Simulation summary

r2SCAN run on MnSnTi (P4/nmm) finished: net magnetic moment μ = 0.97 μB per atom
r2SCAN run on BeCdO4Si (I-4) finished: net magnetic moment μ = 0.00 μB per atom
r2SCAN+rVV10 run on P2Si (C2) finished: net magnetic moment μ = 0.00 μB per atom
r2SCAN+U run on Cl3KNi (P6_3/mmc) finished: net magnetic moment μ = 0.00 μB per atom
PBE run on Bi2LuY (R-3m) finished: net magnetic moment μ = 0.00 μB per atom
r2SCAN run on NSr (Cmce) finished: net magnetic moment μ = 0.00 μB per atom
HSE06 run on Cu2O5S (Fddd) finished: net magnetic moment μ = 0.00 μB per atom; vs observed: CuS0.5O2.5 (alloy, C2/m): saturation moment per atom = 0.0575 μB (along b, 1.5 K, neutron diffraction)
r2SCAN run on Na2P2V (P-4m2) finished: net magnetic moment μ = 0.20 μB per atom
PBE run on rock-salt LaSb (Fm-3m) finished: net magnetic moment μ = 0.00 μB per atom
r2SCAN+U run on Fe4B6O13 (I-42m) finished: net magnetic moment μ = 0.00 μB per atom
r2SCAN run on CuSb2Y (P4/nmm) finished: net magnetic moment μ = 0.00 μB per atom
r2SCAN run on Co2CrNaS4 (R-3m) finished: net magnetic moment μ = 0.00 μB per atom
PBE run on BeO4PbSi (P1) finished: net magnetic moment μ = 0.00 μB per atom
r2SCAN run on F6NpRb (Fm-3m) (remark: the magnetic order is undecided) finished: net magnetic moment μ = 0.25 μB per atom
r2SCAN run on Ga3RhSr2 (P6/mmm) finished: net magnetic moment μ = 0.00 μB per atom
r2SCAN+rVV10 run on TcCl4 (I4/mmm) finished: net magnetic moment μ = 0.60 μB per atom
r2SCAN+rVV10 run on TlMg4AsSe4 (R3m) finished: net magnetic moment μ = 0.00 μB per atom
r2SCAN run on AlHMn3 (P4mm) finished: net magnetic moment μ = 0.00 μB per atom
r2SCAN+rVV10 run on BaSe (Cmcm) finished: net magnetic moment μ = 0.00 μB per atom
r2SCAN+rVV10 run on CaNi3 (P6_3/mmc) (remark: the magnetic order is undecided) finished: net magnetic moment μ = 0.00 μB per atom
PBE run on KUO2(AsO4) (Cmme) finished: net magnetic moment μ = 0.00 μB per atom
r2SCAN+U run on BeO6V2 (I4/mmm) finished: net magnetic moment μ = 0.00 μB per atom
HSE06 run on Ba2MoO6Ta (P4/mmm) finished: net magnetic moment μ = 0.00 μB per atom
r2SCAN run on CsF6RbZr (P6_3mc) finished: net magnetic moment μ = 0.00 μB per atom